Task: estimate the HSE06 result for rhombohedral ScBi2FeO6 (scandium bismuth iron oxide) (R3, No. 146) (ε_biax = -1% in the (0001) plane).
Answer: magnetic moment per atom 0.50 μ_B/atom

Q: What does r2SCAN give for monoclinic Ga2Al2AsSb3 (Pm, No. 6) (remark: doubtful: it includes the strain energy of another functional's geometry)?
A: The ΔH_f is -0.27 eV/atom.

Task: estimate the r2SCAN result for cubic NiSi2 (nickel silicide) (Fm-3m, No. 225).
Answer: elastic stiffness c44 88.81 GPa, Poisson's ratio from the Hill-averaged bulk and shear moduli 0.338, polycrystalline P-wave velocity 7.053 km/s, polycrystalline transverse sound velocity 3.490 km/s and elastic Debye temperature θ_D 495.9 K

Q: What does LDA give for monoclinic Ge3Si (C2/m, No. 12)?
A: The smallest first-neighbour distance of silicon is 2.367 Å and the distance from silicon to the furthest atom in its first coordination sphere is 2.397 Å.

Task: estimate the rSCAN result for rhombohedral In2B3PSb4 (R3m, No. 160).
Answer: volume per atom 22.2 Å³ per atom

Task: estimate the HSE06@PBE result for SnSi4C5 (P3m1) (+2% uniaxial strain along [0001], other dimensions held).
Answer: calculated minimum direct band gap 3.335 eV

Task: estimate the PET-OMat-S (machine-learned potential) result for orthorhombic RuCoPtNi intermetallic (Pmm2, No. 25).
Answer: ΔH_f 0.05 eV/atom

Q: What does r²SCAN+D4 give for monoclinic BaBiO3 (C2/m, No. 12) (remark: doubtful: the gap is so narrow that the bands may be crossed or inverted)?
A: The calculated band gap is 0.13 eV.

Q: What does HSE06@PBE give for rhombohedral Al2PAs (R3m, No. 160) (ε_biax = +0.5% in the (0001) plane)?
A: The calculated minimum direct band gap is 2.941 eV.

Q: What does r2SCAN give for rhombohedral BaSnF6 (barium tin fluoride) (R-3, No. 148) (ε_biax = +1.5% in the (0001) plane)?
A: The strain perpendicular to the (0001) plane is -0.392 %.

In experiments on SrC2 (I4/mmm), the volume is 19.09 Å³/atom (diffraction).
Task: estimate the rSCAN result for tetragonal SrC2.
Answer: volume per atom 19.0 Å³ per atom

Q: What does SevenNet-l3i5 (machine-learned potential) give for orthorhombic KBiTi2O6 (potassium bismuth titanium oxide) (Amm2, No. 38)?
A: The volume per atom is 12.7 Å³ per atom.

Q: What does PBEsol give for ZnGeAl (P4mm)?
A: The average DOS within approximately ±0.2 eV of the Fermi level is 0.391 states/eV per atom and the mean Fermi speed is 11.17 10⁵ m/s.

Q: What does PBEsol give for rhombohedral SbTe3 (R3m, No. 160)?
A: The cell parameter a is 4.111 Å, the c lattice constant is 24.55 Å, the crystal density is 6.993 g/cc, the average nearest-neighbour interatomic distance is 3.086 Å, the smallest first-neighbour distance of antimony is 3.033 Å and the distance from antimony to the furthest atom in its first coordination sphere is 3.089 Å.

Task: estimate the MACE-MPA-0 (machine-learned potential) result for orthorhombic Se (Pbam, No. 55) (remark: doubtful: it includes the strain energy of another functional's geometry).
Answer: energy per atom referenced to the C2/m structure -24.42 meV/atom

Q: What does PBE+D3(BJ) give for trigonal Al4Te2SeS (P3m1, No. 156) (ε_biax = +0.8% in the (0001) plane)?
A: The cell parameter a is 3.891 Å, the c lattice constant is 16.37 Å, the crystal density is 3.669 g/cc, the average nearest-neighbour interatomic distance is 2.523 Å, the smallest first-neighbour distance of selenium is 2.499 Å and the distance from selenium to the furthest atom in its first coordination sphere is 2.499 Å.

Q: What does r2SCAN give for palladosilicide (Pd2Si) (ε_biax = -1% in the (0001) plane)?
A: The average DOS within approximately ±0.2 eV of the Fermi level is 0.206 states/eV per atom, the E_strain is 1.510 meV/atom and the average in-plane stress (tensile positive) is -1.936 GPa.

Task: estimate the PBE result for GeSiN2O (Cc) (at 4 GPa).
Answer: distance from silicon to the furthest atom in its first coordination sphere 1.738 Å and volumetric change -4.362 %

Q: What does PBE+D3(BJ) give for 2H-GeC (initial structure: wurtzite)?
A: The volume per atom is 11.9 Å³ per atom.

Q: What does rigid-ion Morse (force field) give for MgZnO2 (P-1)?
A: The volume per atom is 9.3 Å³ per atom.

Q: What does r2SCAN give for tetragonal TiSi3O8 (P-4m2, No. 115)?
A: The volume per atom is 18.6 Å³ per atom.

Q: What does PBEsol give for PtCu2 (P-3m1) (remark: doubtful)?
A: The crystal density is 13.96 g/cc.

Q: What does PET-OMat-S (machine-learned potential) give for orthorhombic Fe2PtNi9 intermetallic (Cmmm, No. 65)?
A: The compression modulus is 188 GPa.

Q: What does SevenNet-0 (machine-learned potential) give for a sheet of In5GaSe6 (indium gallium selenide) (-1.5% in-plane biaxial strain)?
A: The E_strain is 3.297 meV/atom and the average in-plane stress σ_2D (+ tensile, − compressive) is -1.039 N/m.

Q: What does BLYP give for monoclinic Ga6SbBi5 (Cm, No. 8) (-1.5% axial strain in the [010] direction) (remark: doubtful)?
A: The average DOS within approximately ±0.4 eV of the Fermi level is 0.163 states/eV per atom and the E_strain is 1.144 meV/atom.

Q: What does HSEsol give for monoclinic MgSc6HfO12 (magnesium scandium hafnium oxide) (C2, No. 5)?
A: The calculated band gap is 5.28 eV.

Task: estimate the PET-OMAD-S (machine-learned potential) result for orthorhombic MgCdGe2O6 (Pmn2_1, No. 31).
Answer: Voigt–Reuss–Hill shear modulus 104.2 GPa, isotropic Young's modulus in the Voigt–Reuss–Hill (VRH) scheme 266.1 GPa, Poisson's ratio from the Hill-averaged bulk and shear moduli 0.278, polycrystalline P-wave velocity 7.284 km/s, polycrystalline transverse sound velocity 4.042 km/s and elastic Debye temperature θ_D 625.4 K

Task: estimate the r²SCAN+D3(BJ) result for rhombohedral La2GeCl2 (R-3m, No. 166).
Answer: elastic stiffness c13 13.19 GPa, elastic stiffness c33 25.83 GPa, elastic stiffness c44 8.83 GPa and Poisson's ratio from the Hill-averaged bulk and shear moduli 0.263

Task: estimate the r2SCAN result for monoclinic Hg4S3Se (C2/m, No. 12).
Answer: volume per atom 21.8 Å³ per atom

Measurements on unstrained MnRuAs (P-62m) find a volume of 14.76 Å³/atom (diffraction).
Q: What does PBEsol give for hexagonal MnRuAs (manganese ruthenium arsenide) (P-62m, No. 189) (ε_biax = -3% in the (0001) plane)?
A: The volume per atom is 13.9 Å³ per atom.

Q: What does LDA give for MnS (P63/mmc) (at 7.5 GPa)?
A: The magnetic moment per atom is 0.00 μ_B/atom.

Q: What does rev-vdW-DF2 give for trigonal Sn2SeTe3 (P3m1, No. 156)?
A: The ΔH_f is -0.09 eV/atom.